Computed values

Compound; Space group; Case; Method; Remark; Result; experimental value
AlNbO4; F-43m, No. 216; -; PET-MAD-S 1.6 (machine-learned potential); without LO-TO splitting; highest-frequency Γ mode without LO–TO splitting 1025 1/cm; -
Be2Hg2STe3; Pmm2, No. 25; -1% biaxial strain in the (001) plane; vdW-DF2; -; min. optical phonon freq. at Γ (imag. as negative) -26.97 1/cm; -
Ir2NiAu2; R-3m, No. 166; on the lattice of Ir2Cu2Ni; optPBE-vdW; -; density of states within about 0.2 eV of the Fermi energy 0.890 states/eV per atom; -
Cu2ZnSnSe2Te2; Fmm2; -; r2SCAN; -; volume 25.8 Å3/atom; -
Ba2EuCaMg2; I4/mmm, No. 139; -; MACE-MPA-0 (machine-learned potential); not the ground state; "G_VRH 10.19 GPa; Young's modulus (Voigt–Reuss–Hill average) 25.22 GPa; ω_max(Γ) of the simulation cell 152.9 1/cm; energy of mixing ΔE_mix (reference states: Ba3CaMg2 and Eu3CaMg2, both in space group P4/mmm) 13.90 meV/atom; Poisson's ratio (Hill) 0.237; longitudinal acoustic velocity (polycrystalline average) 2.943 km/s"; -
Sr2N2Cl; C2/c, No. 15; -; MACE-MPA-0 (machine-learned potential); -; formation energy from the elements -1.25 eV/atom; -
YMnNiGe2; F222, No. 22; -; PET-OMat-S (machine-learned potential); -; volume 16.8 Å3/atom; -
MgCa4O5; I4/m; -; SevenNet-l3i5 (machine-learned potential); without LO-TO splitting; highest-frequency Γ mode without LO–TO splitting 432 1/cm; -
BiSbSeTe2; P2/m; -0.75% uniaxial strain along [010]; HSE12; -; computed E_gap 0.66 eV; -
CdI2-type SiS2; -; at 4.5 GPa; r2SCAN+D3(BJ); without LO-TO splitting; highest-frequency Γ mode without LO–TO splitting 590 1/cm; SiS2 (bulk chain structure of edge-sharing tetrahedra, Ibam) at ambient pressure: highest zone-centre phonon = 630 cm⁻¹ (Raman)
Ag4In; C2/m, No. 12; -; PBEsol; -; room-temperature resistivity 4.5 uOhm cm; -
CdZr3N4; I4/mmm; -; MACE-MPA-0 (machine-learned potential); -; min. optical phonon freq. at Γ (imag. as negative) 79.50 1/cm; -